According to DFT (LDA), Al2Ga3P3Se3 (space group Pm) (remark: doubtful) has a mean electron mass of 0.23 m_e. At the hybrid DFT (HSE06) level, Tl4SbPBi2 (space group I-4) shows an energy of formation of 0.16 eV/atom. According to hybrid DFT (HSE06), TaNb2Si2 (space group P4/mbm) has a volume of 15.6 Å³/atom. According to SevenNet-0 (machine-learned potential), Ti4AuZnC2 (space group P-6m2) (remark: without LO-TO splitting) has a top optical phonon of 518 cm-1. According to PBE0, SnHgS2 (space group R3m) has a theoretical band gap of 1.76 eV. According to PET-OMAD-S (machine-learned potential), In3GaAl2As6 (space group Pmm2) (remark: without LO-TO splitting) has a top optical phonon of 337 cm-1. According to DFT (PBEsol), CaTeF6 (space group Fm-3m) (remark: without LO-TO splitting) has a top optical phonon of 572 cm-1. At the DFT (PBEsol) level, CsNaLi2Te2 (space group P4mm) (remark: without LO-TO splitting) shows a top optical phonon of 353 cm-1. According to hybrid DFT (HSE06), TaNbV3Al (space group R3m) has a theoretical band gap of 0.00 eV. According to LDA (VWN), Pb2CdS2Se (space group P-3m1) has a hole mass (harmonic mean over directions) of 0.511 m_e. According to DFT (PBEsol), Y2Co2RhSn (space group C2/m) has a volume of 17.3 Å³/atom. At the PET-OMat-S (machine-learned potential) level, Sn3Ge2Si3 (space group Cm) shows a bulk modulus of 53 GPa. According to DFT (r2SCAN), LaAgSi (space group I41md) (in the LaZnSi lattice) has a density of states within about 0.2 eV of the Fermi level of 0.654 states/eV per atom. According to PET-OMat-S (machine-learned potential), ScCoIr2B2 (space group Cccm) (ε_biax = +1% in the (010) plane) (remark: without LO-TO splitting) has a top optical phonon of 788 cm-1. According to DFT (LDA), WSi (space group P4/nmm) (-1% [100] uniaxial strain) (remark: without LO-TO splitting) has a top optical phonon of 390 cm-1. Experiment gives unstrained MnPd (P4/mmm) an ordered moment of 4.4 μB (for Mn, neutron diffraction). According to HISS, B2 MnPd (ε_biax = -2% in the (110) plane) (remark: not the ground state) has a density of states within about 0.2 eV of the Fermi level of 0.294 states/eV per atom, a spin polarisation near the Fermi level of -10.72 %, a largest spin moment on one atom of 4.524 μB and a mean in-plane stress, positive in tension of -3.820 GPa. At the DFT (PBEsol) level, ZrReSi (space group P-62m) shows a volume of 15.7 Å³/atom. According to DFT (PBEsol), LaIr2Al2 (space group I4/mmm) has a density of states within about 0.2 eV of the Fermi level of 0.510 states/eV per atom, a shear modulus (Hill average) of 55.54 GPa, a Young's modulus (Hill average) of 145.2 GPa, an elastic constant C11 of 201.8 GPa, an elastic constant C12 of 104.4 GPa and an elastic constant C13 of 85.45 GPa. At the LAK level, Sn2Si2CGe3 (space group Cm) (remark: doubtful: it includes the strain energy of another functional's geometry) shows an energy of formation of 0.31 eV/atom. According to rev-vdW-DF2, LiBaSb (space group P-6m2) (remark: without LO-TO splitting) has a top optical phonon of 340 cm-1. At the DFT (LDA) level, LaIrIn2 (space group Cmcm) (remark: doubtful: it includes the strain energy of another functional's geometry) shows an energy of formation of -0.60 eV/atom. According to r2SCAN+D4, argyrodite Li6PO5Br has an energy of formation of -2.37 eV/atom. Experimentally, unstrained RbAg3Te2 (C2/m) has a volume of 28.47 Å³/atom (diffraction). At the rMS-RPBEl level, RbAg3Te2 (space group P-3m1) (ε_biax = +1.6% in the (0001) plane) shows a volume of 41.4 Å³/atom. At the DFT (PBEsol) level, In3GaNAs3 (space group Cm) shows an energy of formation of -0.01 eV/atom. At the hybrid DFT (HSE06) level, TaCu (space group Cmcm) shows a volume of 15.0 Å³/atom. Experiment gives MgSnO3 (R-3) a = 5.234 Å (rhombohedral). At the DFT (r2SCAN) level, ilmenite-type MgSnO3 (space group R-3) shows a density of 5.621 g/cm³, a mean distance to the nearest neighbour of 2.038 Å, a lattice constant a of 5.265 Å, a lattice constant c of 14.10 Å and a mean distance from Sn to its 6 nearest neighbours of 2.081 Å. At the PET-OMAD-S (machine-learned potential) level, YIn2ScN4 (space group Pm) shows a lowest optical phonon at the zone centre (negative if imaginary) of 85.18 cm⁻¹. According to DFT (PBEsol), L12 Pt3Ag (-1.6% [001] uniaxial strain) has a lowest optical phonon at the zone centre (negative if imaginary) of 120.2 cm⁻¹. At the SevenNet-l3i5 (machine-learned potential) level, Ba3InO (space group Pm-3m) (+1% biaxial strain in the (001) plane) shows an energy relative to the unstrained cell of 0.998 meV/atom and a mean in-plane stress, positive in tension of 0.457 GPa. In the lab, AgInTe2 (I-42d) shows a formation enthalpy of -123 kJ/mol. At the MS2 level, AgInTe2 (space group P-4m2) (remark: doubtful: it includes the strain energy of another functional's geometry) shows an energy of formation of -0.23 eV/atom. At the DFT (PBEsol) level, cubic double perovskite Sr2MnTeO6 (remark: not the ground state) shows a Poisson's ratio (Hill average) of 0.312, a longitudinal speed of sound in a polycrystal of 6.134 km/s, a transverse speed of sound in a polycrystal of 3.209 km/s and an elastic Debye temperature of 456.6 K. At the hybrid DFT (HSE06) level, LiHfCu4 (space group F-43m) shows an energy of formation of -0.04 eV/atom.